Calculated properties

- In1 Nb1 Ti1 Zn1 [P4mm]: r2SCAN (remark: doubtful) ωp ∥ c 1.902 eV
- Ga1 I2 In1 Se2 [Cm]: r2SCAN effective mass of electrons 0.35 m0
- chalcopyrite CuAlS2 [I-42d]: r2SCAN (remark: without LO-TO splitting) highest-frequency Γ mode without LO–TO splitting 445 cm^-1 [experiment: highest zone-centre phonon 446 cm⁻¹ (single crystal, 300 K, Raman scattering)]
- Cd1 Mg1 S1 Se1 [P1]: PBEsol K0 51 GPa